DFT results

At the MACE-MPA-0 (machine-learned potential) level, ordered Hf$_{0.5}$Zr$_{0.5}$S$_{2}$ (space group I$\bar{4}$m2) shows an average volume per atom of 23.7 Å³ per atom.
According to rigid-ion Morse (force field), MgZnGe$_{2}$O$_{6}$ (space group R3) has an average volume per atom of 9.8 Å³ per atom.
At the PET-MAD-S 1.6+D3(BJ) (machine-learned potential) level, InGaS3 (space group R32) shows an average volume per atom of 19.9 Å³ per atom.
According to MACE-MPA-0 (machine-learned potential), Y4SeSTe4 (space group Imm2) has an average volume per atom of 35.8 Å³ per atom.
According to GGA-PBEsol, GeSi5 (space group I-4m2) has an average volume per atom of 20.5 Å³ per atom.
According to r²SCAN, YInN$_{2}$ (space group P4/mmm) has an average volume per atom of 13.8 Å³ per atom.
At the MACE-MPA-0 (machine-learned potential) level, KFeCl$_{3}$ (space group Pnma) shows an average volume per atom of 25.1 Å³ per atom. As measured, it has a volume of 23.71 Å³/atom (diffraction).
According to PBE+D3(BJ), In3AlGa2P3As3 (space group P31m) has an average volume per atom of 24.1 Å³ per atom.
At the r²SCAN level, B1 sodium iodide shows an average volume per atom of 33.8 Å³ per atom. When it is measured, the volume is 33.90 Å³/atom (diffraction).
At the PBE+D3(BJ) level, GaS (space group R-3m) shows an average volume per atom of 21.5 Å³ per atom. When GaS (P63/mmc) is measured, the volume is 21.57 Å³/atom (diffraction).
According to GGA-PBE, VP$_{2}$O$_{7}$ (space group P2$_{1}$) has an average volume per atom of 13.1 Å³ per atom. Measurements on it find a volume of 12.38 Å³/atom (diffraction).
At the AM05 level, Li$_{18}$SbAs$_{5}$ (space group P$\bar{6}$2m) shows an average volume per atom of 16.6 Å³ per atom.